Compound, Symmetry, Case, Functional, Remark, Result, observed
cubic perovskite strontium metasilicate, -, -0.5% (001) biaxial strain, PBEsol, -, total energy per atom referenced to zero strain 0.656 meV/atom; mean in-plane stress σ∥ (positive = tensile) -1.848 GPa, -
Al6TiCo, No. 187, -, MACE-MPA-0 (machine-learned potential), -, formation energy from the elements -0.2 eV/atom, -
BiSr2SbO2Te3, No. 8, -, PBEsol, -, average volume per atom 27 Å³ per atom, -
AlCuAgSc, No. 216, -, PET-OMat-S (machine-learned potential), without LO-TO splitting, maximum zone-center phonon frequency (no LO-TO splitting) 245 cm-1, -
MnCo3Al2, P4/mmm, -, SevenNet-l3i5 (machine-learned potential), without LO-TO splitting, maximum zone-center phonon frequency (no LO-TO splitting) 393 cm-1, -
Pd7Ag, Fm-3m, -, LDA+SOC, -, Poisson's ratio from the Hill-averaged bulk and shear moduli 0.371; longitudinal sound velocity vl (polycrystalline) 4.895 km s⁻¹; isotropic aggregate VS 2.216 km s⁻¹; ΘD (elastic) 306.1 K, -
SnO (tin monoxide), No. 31, -, CHGNet 0.3.0+D3(BJ) (machine-learned potential), -, average volume per atom 19 Å³ per atom, "SnO (P4/nmm): volume = 18.13 Å³/atom (296 K, diffraction)"
La2BiTe, Cmme, +1.5% biaxial strain in the (001) plane, optB88-vdW, -, D(E) averaged from about 0.4 eV below to about 0.4 eV above EF 0.585 states/eV per atom, -
Al2W3Ti3C4, No. 156, under uniaxial strain of -0.8% in the [0001] direction, PBEsol, -, average volume per atom 12 Å³ per atom, -
Ag2RbPS4, No. 121, lattice fixed to that of KAg2PS4, PBEsol, -, ⟨dNN⟩ 2.311 Å; ⟨d⟩ from the Rb site to its 8 NNs 3.276 Å, -
Zr2TiS4Se2, P3m1, -, r2SCAN+D3(BJ), -, formation energy from the elements -1.6 eV/atom, -
VPt4Ge3, I4/mmm, -, PBEsol, -, calculated density 14.30 g/cm3; ⟨dNN⟩ 2.652 Å; length of lattice vector a 4.703 Å; cell length c 11.02 Å; ⟨d⟩ from the Pt site to its 8 NNs 2.706 Å, -
Mo5Al2, R-3m, -, EAM (force field), -, VRH shear modulus G 69.34 GPa; polycrystalline Young's modulus (Hill) 182.0 GPa; C11 259.9 GPa; C12 118.4 GPa; C13 110.8 GPa; C33 255.8 GPa, -
TlLiHgTe2, I-4m2, -, r2SCAN, -, formation energy from the elements -0.5 eV/atom, -
SnCo2Hf, No. 221, -, PET-OMat-S (machine-learned potential), -, average volume per atom 16 Å³ per atom, SnCo2Hf (Fm-3m): volume = 15.03 Å³/atom (diffraction)
Ga3Pd2, No. 194, -, rev-vdW-DF2, -, computed band gap 0.0 eV, -
C8H6I4, No. 2, under 3 GPa, r2SCAN+D3(BJ), -, effective mass of electrons 2.36 m_0, -
Ca3Ag3As2Sb, P-62m, -, r2SCAN, -, C44 40.76 GPa; Poisson's ratio from the Hill-averaged bulk and shear moduli 0.251; longitudinal sound velocity vl (polycrystalline) 4.412 km s⁻¹; isotropic aggregate VS 2.546 km s⁻¹; ΘD (elastic) 298.1 K, -
AgV8, No. 139, -, PBEsol, -, computed band gap 0.0 eV, -
Cd5SnS3TeSe2, No. 8, -, PBEsol, -, formation energy from the elements -0.4 eV/atom, -
cubic Mn7LaO12, -, -, MS-PBEl, -, net magnetic moment μ 1.4 μB/atom, "Mn7LaO12 (C2/m): net moment = 0.2 μB/atom (a remanent moment, at a low temperature, by magnetisation measurements, on a polycrystal)"
Sn4Ge10SiC, No. 1, -1.5% (001) biaxial strain, PET-OMAD-S (machine-learned potential), -, average volume per atom 23 Å³ per atom, -
OsCoBa2O6, No. 225, -, PBEsol, -, D(E) averaged from about 0.2 eV below to about 0.2 eV above EF 0.833 states/eV per atom; spin polarization near the Fermi level 21.44 %; maximum local spin moment 2.568 μB, -
B3P2As, No. 25, under 4 GPa, PBEsol, -, softest optical mode frequency at q = 0 (negative if unstable) 145.9 cm-1, -
MgMoN2, P63/mmc, -, HSE06, -, computed band gap 1.3 eV, -
In3MgSr2, No. 8, -, r2SCAN, -, D(E) averaged from about 0.2 eV below to about 0.2 eV above EF 0.368 states/eV per atom, -
AgAu4AlSn2, Pmm2, -, PBEsol, -, D(E) averaged from about 0.2 eV below to about 0.2 eV above EF 0.309 states/eV per atom, -
Sb2Si3S9, No. 176, +2% (0001) biaxial strain, PBEsol+D3(BJ), -, computed band gap 1.8 eV, -
beta-magnesium molybdate, -, under uniaxial strain of +3% in the [100] direction, HSE06+BSE, -, electron–hole binding energy of the lowest direct excitonic state 2.333 eV; index of refraction n at a wavelength of 589 nm accounting for electron-hole attraction 1.919, "unstrained MgMoO4 (C2/m): refractive index = 1.84 (powder, at 589 nm, greatest principal value, grain immersion in white light)"
half-Heusler PbPdZr, -, -, r2SCAN, -, average volume per atom 22 Å³ per atom, -
CoNb2, No. 164, -, SCAN+rVV10, -, D(E) averaged from about 0.2 eV below to about 0.2 eV above EF 0.755 states/eV per atom; spin polarization near the Fermi level 23.92 %; maximum local spin moment 1.624 μB, -
bct tin, No. 139, -, LDA, -, D(E) averaged from about 0.2 eV below to about 0.2 eV above EF 0.535 states/eV per atom; mean magnitude of the group velocity on the Fermi surface 15.12 10⁵ m/s; VRH shear modulus G 11.68 GPa; polycrystalline Young's modulus (Hill) 32.77 GPa; C11 63.41 GPa; C12 49.29 GPa, "Sn (I41/amd): shear modulus = 17.2 GPa, Young's modulus = 44.3 GPa (298 K)"